SrMg<sub>14</sub>FeO<sub>16</sub> [Pmmm], for T = 300 K / r2SCAN+U / κ<sub>lat</sub> 2.9 W/m-K / isotope-pure lattice thermal conductivity (LTC) 2.9 W/m-K / lattice thermal conductivity at a grain size of 100 nm 2.5 W/m-K / thermal diffusivity α (lattice only) 0.90 mm²/s / isochoric heat capacity per unit volume 3.21 MJ/(m³ K) / anharmonic linewidth/frequency (heat-capacity-weighted, %) 7.2
AuF<sub>4</sub> [Fdd2], for T = 300 K / r2SCAN / κ<sub>ph</sub> ∥ a 1.3 W/m-K / lattice contribution to the b-axis thermal conductivity 1.6 W/m-K / phonon thermal conductivity parallel to c 0.92 W/m-K
Ba<sub>3</sub>GeO [Pnma], for T = 300 K / r2SCAN+rVV10 / κ<sub>ph</sub> ∥ a 1.1 W/m-K / lattice contribution to the b-axis thermal conductivity 1.2 W/m-K / phonon thermal conductivity parallel to c 1.2 W/m-K; vs observed: thermal conductivity 0.77 W/(m K) (polycrystal, 80.4% dense, 300 K, less the electrons' part, laser flash)
AgZnTe<sub>2</sub> [I-42d], for T = 300 K / r2SCAN+rVV10 (remark: metallic, and in good metals electrons carry most of the heat; the lattice part leaves out scattering by electrons, so may be too high) / κ<sub>lat</sub> 2.0 W/m-K / isotope-pure lattice thermal conductivity (LTC) 2.0 W/m-K / lattice thermal conductivity at a grain size of 100 nm 1.4 W/m-K / thermal diffusivity α (lattice only) 1.4 mm²/s / isochoric heat capacity per unit volume 1.38 MJ/(m³ K) / anharmonic linewidth/frequency (heat-capacity-weighted, %) 2.8